DFT results

SrMg2S3 (space group P-3m1)
functional: DD-PBE0
calculated smallest valence-to-conduction band gap at the same k-point: 4.173 eV

CaSbO2Cl (space group P2_1/m), +1% biaxial strain parallel to (001)
functional: DD-r2SCANH+SOC
calculated smallest valence-to-conduction band gap at the same k-point: 6.019 eV

magnesium carbodiimide (space group R-3m), +2% biaxial strain parallel to (11-20)
functional: PBE0
calculated smallest valence-to-conduction band gap at the same k-point: 6.609 eV

GaAl2P3 (space group P3m1), uniaxially strained by -1.6% along [0001]
functional: DFT-LDA
calculated smallest valence-to-conduction band gap at the same k-point: 1.826 eV

trizirconium tetranitride (space group R-3m), +0.8% biaxial strain parallel to (0001)
functional: DFT-LDA
calculated smallest valence-to-conduction band gap at the same k-point: 0.871 eV
experiment: unstrained Zr3N4 (cubic (c-Zr3N4), I-43d): band gap = 1.6 eV

Rb2PtS2 (space group Immm)
functional: OFR2
calculated smallest valence-to-conduction band gap at the same k-point: 1.920 eV

CsK3Se2 (space group P-4m2)
functional: r²SCAN
calculated smallest valence-to-conduction band gap at the same k-point: 2.356 eV

BaPbS2 (space group Pm), on the lattice of BaSnS2
functional: optB88-vdW
calculated smallest valence-to-conduction band gap at the same k-point: 1.402 eV

LiAgSe (space group Cmme), lattice fixed to that of LiAgS
functional: BLYP+D3(BJ)
calculated smallest valence-to-conduction band gap at the same k-point: 2.429 eV

HfSn3S3Se5 (space group P3m1), uniaxially strained by +0.5% along [11-20]
functional: HSEsol
calculated smallest valence-to-conduction band gap at the same k-point: 1.481 eV

Ba2STe (space group R3m)
functional: WC
calculated smallest valence-to-conduction band gap at the same k-point: 1.887 eV

Zn2GeSiN4 (space group I-42m), uniaxially strained by -3% along [001]
functional: HSE
calculated smallest valence-to-conduction band gap at the same k-point: 3.328 eV

RbKZnSn (space group P2_1/m), +3.6% biaxial strain parallel to (001)
functional: DFT-LDA
remark: doubtful: the k-points may have missed a band edge, or a crossing of bands
calculated smallest valence-to-conduction band gap at the same k-point: 0.544 eV

RbNa2P (space group R-3m)
functional: CAM-B3LYP
calculated smallest valence-to-conduction band gap at the same k-point: 3.108 eV

beta-gallium monoselenide
functional: GW (G0W0 from HSE06)
calculated smallest valence-to-conduction band gap at the same k-point: 2.428 eV
experiment: smallest direct gap = 1.97 eV (powder, diffuse reflectance)

AlSiP (space group R3m), +2.25% biaxial strain parallel to (11-20)
functional: r²SCAN
calculated smallest valence-to-conduction band gap at the same k-point: 2.082 eV

Ca2CdO3 (space group P-3m1)
functional: HSE
calculated smallest valence-to-conduction band gap at the same k-point: 4.132 eV

LiTl4Br3I2 (space group C2/m)
functional: DD-RSH-CAM+SOC
calculated smallest valence-to-conduction band gap at the same k-point: 3.611 eV

kesterite Cu2ZnSnSe4 (space group I-4), +0.5% biaxial strain in the (100) plane
functional: B3LYP
calculated smallest valence-to-conduction band gap at the same k-point: 1.037 eV
experiment: unstrained Cu2ZnSnSe4 (tetragonal (kesterite or stannite), I-4): band gap = 0.95 eV (300 K, spectroscopic ellipsometry)

ZnInAsSe (space group R3m), +1% biaxial strain parallel to (0001)
functional: PBEsol+D3
calculated smallest valence-to-conduction band gap at the same k-point: 0.309 eV

Zn2CdSe2Te (space group Cmc2_1)
functional: HSE
calculated smallest valence-to-conduction band gap at the same k-point: 1.941 eV

GeS2 (space group P3121)
functional: B1WC
calculated smallest valence-to-conduction band gap at the same k-point: 3.133 eV

LuRhF6 (space group R-3)
functional: HSE
remark: doubtful: it relaxed to a cell whose proportions differ from the given one's by over 8%
calculated smallest valence-to-conduction band gap at the same k-point: 4.502 eV
hole effective mass mh* harmonically averaged over directions: 9.041 m0
isotropic shear modulus μ (Hill approximation): 22.37 GPa
modulus of elasticity (Hill average): 43.12 GPa
second-order elastic constant C11: 40.68 GPa
second-order elastic constant C12: -19.51 GPa

hexagonal actinium sesquioxide (space group P-3m1), pressurized to 8 GPa
functional: HSE12+SOC
calculated smallest valence-to-conduction band gap at the same k-point: 5.569 eV

KCl2F (space group P4/mmm)
functional: LAK
calculated smallest valence-to-conduction band gap at the same k-point: 2.914 eV

Heusler ZrRu2Sn, +1% biaxial strain parallel to (001)
functional: HSE
remark: doubtful
calculated smallest valence-to-conduction band gap at the same k-point: 0.412 eV

BaCaBO3F (space group P-6)
functional: HSE
calculated smallest valence-to-conduction band gap at the same k-point: 5.080 eV

BaSr2CaSe4 (space group P2/m)
functional: GGA-PBEsol
calculated smallest valence-to-conduction band gap at the same k-point: 1.893 eV

BeCd2Te3 (space group P3m1)
functional: GGA-PBEsol
calculated smallest valence-to-conduction band gap at the same k-point: 1.099 eV

cinnabar-type mercury(II) selenide
functional: rSCAN
calculated smallest valence-to-conduction band gap at the same k-point: 1.295 eV
experiment: HgSe (F-43m): band gap = 0.0 eV (zero-gap material)

alpha-rhombohedral elemental boron, -2.4% biaxial strain parallel to (0001)
functional: GGA-PBEsol
calculated smallest valence-to-conduction band gap at the same k-point: 1.204 eV
experiment: B (amorphous): smallest direct gap = 2.08 eV (298 K, onset of direct absorption, tentative assignment, 0.37 um film, optical absorption)

Bi2As2STe5 (space group R3m), lattice fixed to that of Bi2Sb2STe5
functional: HISS
calculated smallest valence-to-conduction band gap at the same k-point: 0.886 eV